First-principles data

At the r2SCAN meta-GGA level, Lu2NiIr (Fm-3m) shows a r2SCAN resistivity of a square wire of width 8 nm at room temperature of 13.5 μΩ cm.
At the r²SCAN+rVV10 level, RbAu3S2 (P-3m1) shows an electron density-of-states effective mass of 0.89 m₀, a smallest principal value of the conduction-band effective mass tensor of 0.35 m₀, a heaviest principal electron mass of 0.46 m₀, an energy of the next band above the CBM at the same k-point, relative to the CBM of 1.05 eV, a DOS effective mass md* for holes of 0.97 m₀ and a smallest principal effective mass of holes of 0.39 m₀.
At the r2SCAN meta-GGA level, NbTcSb (I4/mmm) shows a volume of 19 Å³/atom.
At the DD-r²SCANH level, LiC2O2 (C2/m, monoclinic) shows a calculated band gap of 5.4 eV.
According to r2SCAN meta-GGA, TlBiSb (P-6m2, hexagonal) has a net magnetization of 0.0 μ_B/atom.
At the r2SCAN meta-GGA level, Heusler Ni2MnSn (Fm-3m) shows a volume of 14 Å³/atom. Measurements on it find a volume of 13.91 Å³/atom (diffraction).
According to r2SCAN meta-GGA, ScTiN2 (P63/mmc, hexagonal) has a net magnetization of 0.0 μ_B/atom.
At the perturbation theory for the dielectric response (r²SCAN) level, Zn3SbBr3 (Pmm2) shows an ε∞ (polaron model input) of 5.02.
According to r2SCAN meta-GGA, silver bismuth disulfide (C2/c, monoclinic) has a volume of 23 Å³/atom. In the lab, AgBiS2 (P-3m1) shows a volume of 22.79 Å³/atom (diffraction).
According to PBEsol, harmonic, SrCdBiH (R-3m, rhombohedral) (element: Sr) has a lowest non-acoustic phonon frequency at Γ using the PBEsol functional (negative values denote imaginary modes) of 41 1/cm, an ω_max(Γ) (PBEsol, no NAC) of 1287 1/cm, a lowest phonon frequency at cell-doubling q-points (PBEsol, negative if imaginary) of 22 1/cm, a PBEsol minimum phonon frequency ω_min (negative if imaginary, otherwise set to 0) of 0 1/cm, a maximum lattice vibrational frequency at the PBEsol level of 1293 1/cm and a centroid of the PBEsol phonon density of states of 267 1/cm.
At the r2SCAN meta-GGA level, Zn6Bi (P-3) shows a volume of 19 Å³/atom.
At the GW (G0W0 from r²SCAN) level, NaAsTe2 (Cc) shows a calculated band gap of 1.3 eV.
At the r²SCAN, of the electrons alone, at long wavelengths level, Li3InTe2I2 (R-3m, rhombohedral) shows a birefringence of 0.427 and an optical refractive index of 2.587.
At the r²SCAN+rVV10 level, LiLaBiSb (P4/nmm, tetragonal) shows a formation energy from the elements of -1.0 eV per atom.
At the r2SCAN meta-GGA level, CsHoZnTe3 (Cmcm, orthorhombic) shows a formation energy from the elements of -1.3 eV per atom.
According to r²SCAN+rVV10, Tl2MnTcCl6 (C2/m, monoclinic) has a formation energy from the elements of -1.1 eV per atom.
According to r²SCAN+rVV10, niobium dioxide bromide (Ama2, orthorhombic) has a crystallographic density Dx of 4.40 g/cm^3, an energy relative to competing phases of 35 meV atom⁻¹ and a cohesive energy of the solid of 5.83 eV per atom.
At the r2SCAN meta-GGA level, BaSn2P2 (P42mc, tetragonal) shows a crystallographic density Dx of 4.79 g/cm^3, an energy relative to competing phases of 58 meV atom⁻¹ and a cohesive energy of the solid of 3.62 eV per atom.
According to r2SCAN meta-GGA, TlAs (Fm-3m, cubic) has a volume of 25 Å³/atom.
At the HSE06 hybrid DFT level, RbTlBaCr2O8 (R3m, rhombohedral) shows a calculated band gap of 3.9 eV.
According to r2SCAN meta-GGA, L12 TmTl3 has a crystallographic density Dx of 12.52 g/cm^3, an energy relative to competing phases of -1 meV atom⁻¹ and a D(EF) of 0.49 per eV per atom.
At the r2SCAN meta-GGA level, RbSc5Te8 (C2/m, monoclinic) shows a high-frequency relative permittivity of 9.51.
According to r2SCAN meta-GGA, K2Ge4O7 (R-3m, rhombohedral) has a formation energy from the elements of -1.8 eV per atom.
At the HSE06 hybrid DFT level, NaZnP (P4/nmm, tetragonal) shows a calculated band gap of 1.7 eV.